First-principles data

crystal; symmetry; experimental value; theory; remark; atomic volume [Å3/atom]
Sc4Al2As5Se; P1; -; r²SCAN; -; 20.1
NbVMo2; Fm-3m; -; GGA-PBEsol; -; 15.2
Cd4HgS2Se3; Cm; -; Stillinger-Weber (force field); -; 26.6
Mg3HgTe4; P-43m; -; PET-OMat-S (machine-learned potential); -; 35.1
Ca2AuBi; Fm-3m; -; r²SCAN; -; 27.3
C14 CeOs2; P6_3/mmc; -; PET-OMat-S (machine-learned potential); -; 18.5
D019 Ti3Sn; P63/mmc; -; PET-OMat-S (machine-learned potential); -; 18.0
ordered Zr0.25Ti0.75Se3; Cm; -; rev-vdW-DF2; -; 21.9
B20 manganese silicide; -; volume 11.82 Å³/atom (diffraction); r²SCAN; doubtful; 11.8
Cd4ZnSeTe4; R3m; -; GGA-PBEsol; -; 31.7
ZrTi2MoGe2; P4mm; -; PET-MAD-S 1.6 (machine-learned potential); -; 16.7
La3Ga4; Immm; -; BLYP; -; 28.0
FePd8; I4/mmm; -; SevenNet-l3i5 (machine-learned potential); -; 14.9
NbCrSi; P-62m; -; GGA-PBEsol; -; 13.7
AuCu4Zn4; I4/mmm; -; SevenNet-l3i5 (machine-learned potential); -; 13.6
ReW2Ni12; I4/m; -; r²SCAN+rVV10; -; 11.2
Cu4TiSiSe2Te4; Cm; -; GGA-PBEsol; -; 22.3
CaLaAgTe3; P21/m; -; GGA-PBEsol; -; 30.2
Hf2Mn3Ga; P63/mmc; -; GGA-PBEsol; -; 14.1
SrPt3Ga2; P6/mmm; -; HSE12+SOC; -; 18.3
CaSr3Ni; Fmm2; -; HSE; -; 42.5
Zr2Ta3Si4; P21/c; -; r²SCAN; -; 16.5
Sc2RuSn; P4/mmm; -; GGA-PBEsol; -; 19.0
Cd6Te5Se; I222; -; GGA-PBEsol; -; 29.4
LiH4AsCO3; P2_1/c; -; HSE06+D3; -; 10.4
Sc2VAsO8; I-4m2; -; PET-MAD-S 1.6 (machine-learned potential); -; 11.7
Pd6SnTe2; I4mm; -; r²SCAN; -; 19.0
monoclinic lithium zirconium oxide; -; -; vdW-DF-cx; -; 10.2
Nb3Ir4Zn; P4/mmm; -; r²SCAN; -; 15.3
SrPF; Cmcm; -; r²SCAN+D3(BJ); -; 18.9
Zr3TaC2N2; R-3m; -; GGA-PBEsol; -; 11.8
Co5PdNi6; Cmmm; -; GGA-PBEsol; -; 10.8